First-principles data

When Cs2I3BrF2 [I4mm] is calculated with r²SCAN, the formation energy is -1.61 eV/atom.
We ran r²SCAN on Ca2Cu3PdGe2P2 [C2] (+1.6% biaxial strain in the (001) plane) and found that its DOS within ~0.2 eV of EF is 0.251 states/eV per atom, its strain-induced change in total energy is 3.911 meV/atom and its average in-plane stress (tensile positive) is 2.460 GPa.
When In2BSbAs2 [#44] (uniaxial [100] strain of +0.5%) is calculated with HSE06, the calculated electronic band gap is 0.00 eV.
When BeP2 [#14] (+0.5% equibiaxial strain in (010)) is calculated with CHGNet 0.3.0 (machine-learned potential), the strain-induced change in total energy is 0.406 meV/atom and the average in-plane stress (tensile positive) is 0.523 GPa.
When MnCo2PtNi4 [P4/mmm] is calculated with PBEsol+DMFT, the maximum dynamically screened moment of a d shell in the paramagnetic state is 3.200 μB and the largest instantaneous d-shell magnetic moment is 3.451 μB.
When SnSi3O8 [#5] is calculated with MACE-MPA-0+D3(BJ) (machine-learned potential), the formation energy is -2.62 eV/atom.
We ran optB88-vdW on MnFePtPd [#44] and found that its magnetic moment per atom is 0.00 μB/atom.
When HfNb3O8 [R-3m] (+2% biaxial strain in the (0001) plane) is calculated with HSE06, the DOS within ~0.4 eV of EF is 0.379 states/eV per atom.
We ran r²SCAN on Ir5Ni [#38] (at a pressure of 8 GPa) and found that its volume is 13.5 Å3/atom.
When HfSnMgN [Cmcm] is calculated with MS-B86bl, the DOS within ~0.2 eV of EF is 0.367 states/eV per atom.
We ran r²SCAN on SnGePb8 [#44] and found that its formation energy is 0.18 eV/atom.
We ran PBEsol on Ca2CrNbO6 [#12] and found that its formation energy is -2.81 eV/atom.
When In4SnSe8 [#160] (uniaxial [1-100] strain of +1.5%) is calculated with r²SCAN, the average transverse strain is -0.514 %.
In experiments on unstrained BiNbO4 (phase not stated), the band gap is 2.6 eV. When BiNbO4 [#36] (+0.75% equibiaxial strain in (001)) is calculated with r2SCAN+rVV10, the calculated electronic band gap is 2.76 eV.
In the lab, BeO (P63mc) shows a volume of 6.90 Å³/atom (diffraction). We ran r²SCAN on wurtzite BeO [#186] and found that its volume is 6.9 Å3/atom.
We ran HSE06 on Ge4Si5C3 [#156] and found that its DOS within ~0.4 eV of EF is 0.064 states/eV per atom.